Simulation summary

When niobium pyrophosphate (NbP<sub>2</sub>O<sub>7</sub>) [P-1] is calculated with r²SCAN (remark: the magnetic order is undecided), the largest atomic moment is 0.49 μB, the magnetisation is 0.08 T and the lead of parallel spins over the best other order is 0.0 meV per magnetic atom.

When potassium copper trichloride (KCuCl<sub>3</sub>) [C2/m] is calculated with r²SCAN+rVV10, the largest atomic moment is 0.41 μB, the magnetisation is 0.00 T and the lead of parallel spins over the best other order is -48.8 meV per magnetic atom.

We ran r²SCAN+U on LiV2O4 [Fd-3m] and found that its largest atomic moment is 1.38 μB, its magnetisation is 0.50 T and its lead of parallel spins over the best other order is 9 meV per magnetic atom.

We ran PBE on CrPt<sub>5</sub>As [P4/mmm] and found that its largest atomic moment is 2.99 μB, its magnetisation is 0.34 T, its size of the spin polarisation at Fermi level is 78 % and its lead of parallel spins over the best other order is 31 meV per magnetic atom.

We ran r²SCAN+U on TlFeF<sub>4</sub> [P4/mmm] and found that its largest atomic moment is 4.04 μB, its magnetisation is 0.00 T and its lead of parallel spins over the best other order is -118 meV per magnetic atom.

When SrReF<sub>6</sub> [Fm-3m] is calculated with r²SCAN, the largest atomic moment is 1.49 μB, the magnetisation is 0.00 T and the lead of parallel spins over the best other order is -1 meV per magnetic atom.

When Fe<sub>3</sub>V<sub>2</sub>O<sub>8</sub> [C2/m] is calculated with r²SCAN, the largest atomic moment is 3.52 μB, the magnetisation is 0.99 T, the size of the spin polarisation at Fermi level is 100 % and the lead of parallel spins over the best other order is 24 meV per magnetic atom.

When MnFeB2 [Pmc21] is calculated with r²SCAN, the largest atomic moment is 2.45 μB, the magnetisation is 1.53 T, the size of the spin polarisation at Fermi level is 11 % and the lead of parallel spins over the best other order is 56 meV per magnetic atom. Experiment gives MnFeB2 (alloy, Pnma) a saturation moment per atom of 0.6816 μB (magnetometry).

We ran r²SCAN on MgNi2O4 [I41/amd] and found that its largest atomic moment is 0.85 μB, its magnetisation is 0.34 T, its size of the spin polarisation at Fermi level is 100 % and its lead of parallel spins over the best other order is 4.9 meV per magnetic atom.

We ran r²SCAN on VWC<sub>2</sub> [P6<sub>3</sub>/mmc] and found that its largest atomic moment is 0.80 μB, its magnetisation is 0.30 T, its size of the spin polarisation at Fermi level is 89 % and its lead of parallel spins over the best other order is 13.3 meV per magnetic atom.

When K<sub>6</sub>Co<sub>4</sub>O<sub>11</sub> [C2/m] is calculated with r²SCAN+U, the largest atomic moment is 2.85 μB, the magnetisation is 0.00 T and the lead of parallel spins over the best other order is -335 meV per magnetic atom.

When Ni<sub>5</sub>SbO<sub>8</sub> [Immm] is calculated with r²SCAN+U (remark: the magnetic order is undecided), the largest atomic moment is 1.68 μB, the magnetisation is 0.08 T and the lead of parallel spins over the best other order is -73 meV per magnetic atom.